VSiTe [P4/nmm], nanosheet, layer number N = 1; WC; N(E) within ~0.2 eV of E_F 0.634 states/eV per atom
Pb3CdSn2Te6 [Pm], neutral Te vacancy (next to 2 Cd, 2 Pb and 2 Sn), 24-atom cell; r²SCAN; N(E) within ~0.4 eV of E_F 0.200 states/eV per atom
HfTa4Si3 [I4/mcm], (1 0 1) face, film thickness 4.5 Å; GGA-PBEsol; surface energy γ 2.3 J/m²
TiNiP [Pnma], substitutional Al impurity at the Ni site, on 1 of 8 sublattice sites; MACE-MPA-0 (machine-learned potential); substitution energy 1.5 eV
SnCd3Se4 [I-42m]; HSE; crystal density 5.129 g/cm³; average nearest-neighbor distance ⟨d_NN⟩ 2.700 angstrom; unit cell dimension a 6.305 angstrom; c-axis length 12.57 angstrom; mean interatomic distance between cadmium and its 4 nearest neighbouring atoms 2.677 angstrom
ErCo2Si2 [I4/mmm], (100) surface, 7.6 Å film; MACE-MPA-0 (machine-learned potential); surface energy γ 2.1 J/m²
Y2Fe2CSi2 [C2/m]; OFR2; N(E) within ~0.4 eV of E_F 0.476 states/eV per atom
ordered Zn0.5Cd0.5S [Pm]; r²SCAN; average electron effective mass 0.17 m_0
CoNi2Al2 [R-3m], (0001) face, film thickness 9.7 Å; HSE (remark: doubtful: it includes the strain energy of another functional's geometry); surface energy γ 1.6 J/m²
Ag2HgSnS2Se2 [C2]; PBEsol+D3; calculated HOMO-LUMO gap 0.000 eV
MoPd6Zn [P4/mmm]; r²SCAN; unit cell dimension a 3.885 angstrom; c-axis length 7.784 angstrom
Sc2Zn2O5 [P-3m1], neutral O-site vacancy (next to 3 Sc and 3 Zn), 36-atom host supercell, chemical potentials taken from the elemental phases; GGA-PBEsol; E_form 5.0 eV
CrIrAl2 [Fm-3m], (1 1 0) face, film thickness 4.2 Å; BEEF-vdW (remark: doubtful: it includes the strain energy of another functional's geometry); surface energy γ 1.9 J/m²
Cu3Nb2O8 [P-1]; vdW-DF2 (remark: not the ground state); N(E) within ~0.4 eV of E_F 0.343 states/eV per atom; spin polarisation of the electronic states near the Fermi level -15.49 %; maximum atom-resolved spin moment 0.522 Bohr magnetons [measured: ordered moment = 0.69 μB (triclinic, polar helicoidal magnetic phase, powder, for Cu, 1.6 K)]
Pt3SeTe5 [P31m], (10-10) face, film thickness 18.1 Å; r²SCAN; average nearest-neighbor distance ⟨d_NN⟩ 2.596 angstrom; z_max − z_min of the slab's atomic positions 16.19 angstrom; shortest nearest-neighbor distance 2.466 angstrom
Y6Ga6SeS2 [C2/m]; r²SCAN; crystal density 5.634 g/cm³; average nearest-neighbor distance ⟨d_NN⟩ 2.686 angstrom; unit cell dimension a 7.070 angstrom; unit-cell edge length b 12.24 angstrom; c-axis length 7.824 angstrom; ∠(a, c) of the conventional cell 107.6 °